* zirconium monosulfide (P4/nmm, no. 129), (100) face, 12.5 Å thick film: MS1 near-Fermi-level density of states (DOS, window half-width ≈ 0.2 eV) 0.474 states/eV per atom
* In3Se2S2 (C2/m, no. 12): GGA-PBEsol near-Fermi-level density of states (DOS, window half-width ≈ 0.2 eV) 0.184 states/eV per atom
* Hf2In4Ga (P4/mbm), (100) surface, 5.0 Å film: GGA-PBEsol near-Fermi-level density of states (DOS, window half-width ≈ 0.2 eV) 0.748 states/eV per atom
* Sr2Pd2Al intermetallic (Fdd2, no. 43): GGA-PBEsol near-Fermi-level density of states (DOS, window half-width ≈ 0.2 eV) 0.534 states/eV per atom
* RuPt5Pd4 intermetallic (P4/mmm, no. 123): GGA-PBEsol near-Fermi-level density of states (DOS, window half-width ≈ 0.2 eV) 1.581 states/eV per atom
* RhNiAl2 intermetallic (Fm-3m, no. 225), (110) face, 8.3 Å thick film: HSE near-Fermi-level density of states (DOS, window half-width ≈ 0.2 eV) 0.285 states/eV per atom
* NiCu4Al5 intermetallic (P4/mmm, no. 123), (110) face, 8.3 Å thick film: HSE near-Fermi-level density of states (DOS, window half-width ≈ 0.2 eV) 0.227 states/eV per atom
* GaSn2Sb (gallium tin antimonide) (I-42d, no. 122), (110) face, 11.2 Å thick film: MS-B86bl near-Fermi-level density of states (DOS, window half-width ≈ 0.2 eV) 0.158 states/eV per atom
* La2Rh2Zn intermetallic (C2/c, no. 15): BEEF-vdW near-Fermi-level density of states (DOS, window half-width ≈ 0.2 eV) 0.607 states/eV per atom
* SrCaAg3 intermetallic (Cmcm, no. 63), (001) face, 9.3 Å thick film: GGA-PBEsol near-Fermi-level density of states (DOS, window half-width ≈ 0.2 eV) 0.506 states/eV per atom
* Y3Cu4Zn2 (C2/m), (010) surface, 8.5 Å film: r²SCAN near-Fermi-level density of states (DOS, window half-width ≈ 0.2 eV) 0.642 states/eV per atom
* TiRhPtZn intermetallic (I-4m2, no. 119), (100) face, 10.0 Å thick film: AM05 near-Fermi-level density of states (DOS, window half-width ≈ 0.2 eV) 0.765 states/eV per atom
* BaIn2Ga (Amm2), (010) surface, 5.0 Å film: r²SCAN+SOC near-Fermi-level density of states (DOS, window half-width ≈ 0.2 eV) 0.561 states/eV per atom
* UPd2Ge2 (I4/mmm): r²SCAN (remark: not the ground state) near-Fermi-level density of states (DOS, window half-width ≈ 0.2 eV) 0.955 states/eV per atom, spin polarisation in the vicinity of the Fermi level 31.03 %, maximum local spin moment 2.463 μ_B; vs expt.: ordered moment 1.97 μB (powder, for U, 4.2 K, neutron diffraction)
* Pd4Au (Immm), (001) surface, 20.8 Å film: optPBE-vdW near-Fermi-level density of states (DOS, window half-width ≈ 0.2 eV) 1.885 states/eV per atom
* Ca3Ir2Ge4 (C2/m), (010) surface, 6.4 Å film: vdW-DF3-opt2 near-Fermi-level density of states (DOS, window half-width ≈ 0.2 eV) 0.419 states/eV per atom
* Ni2Al5 intermetallic, (001)-oriented slab, thickness ≈ 10 Å, Ga substituted for the outermost Al: GGA-PBEsol near-Fermi-level density of states (DOS, window half-width ≈ 0.2 eV) 0.408 states/eV per atom
* Ni3Sn2 intermetallic (R-3m, no. 166): GGA-PBEsol near-Fermi-level density of states (DOS, window half-width ≈ 0.2 eV) 0.583 states/eV per atom, G_Hill 59.37 GPa, VRH-averaged elastic modulus E 155.0 GPa, elastic constant C11 234.9 GPa, elastic constant C12 115.8 GPa, elastic constant C13 76.33 GPa
* B20 chromium monogermanide (P213, no. 198): r²SCAN near-Fermi-level density of states (DOS, window half-width ≈ 0.2 eV) 0.728 states/eV per atom, spin polarisation in the vicinity of the Fermi level 13.82 %, maximum local spin moment 1.825 μ_B
* IrRh2NiAl4 intermetallic (R-3m, no. 166), (10-10) face, 3.6 Å thick film: r²SCAN+rVV10 near-Fermi-level density of states (DOS, window half-width ≈ 0.2 eV) 0.340 states/eV per atom
* Ta5W4Ru intermetallic, (110)-oriented slab, thickness ≈ 9 Å, Ni substituted for the outermost Ru: GGA-PBEsol near-Fermi-level density of states (DOS, window half-width ≈ 0.2 eV) 0.821 states/eV per atom
* NpPd2Ge2 (neptunium palladium germanide) (I4/mmm, no. 139): LDA near-Fermi-level density of states (DOS, window half-width ≈ 0.2 eV) 2.259 states/eV per atom, spin polarisation in the vicinity of the Fermi level 67.28 %, maximum local spin moment 3.519 μ_B
* Sr2Bi3 intermetallic (Immm, no. 71): r²SCAN near-Fermi-level density of states (DOS, window half-width ≈ 0.2 eV) 0.464 states/eV per atom, G_Hill 18.02 GPa, VRH-averaged elastic modulus E 46.61 GPa, Poisson's ratio (Voigt–Reuss–Hill average) 0.293, polycrystalline longitudinal sound velocity 2.873 km/s, transverse sound velocity v_t of the polycrystalline aggregate 1.555 km/s
* V4SiSb2 (I4/mcm, no. 140), (101) face, 8.4 Å thick film: WC near-Fermi-level density of states (DOS, window half-width ≈ 0.2 eV) 0.882 states/eV per atom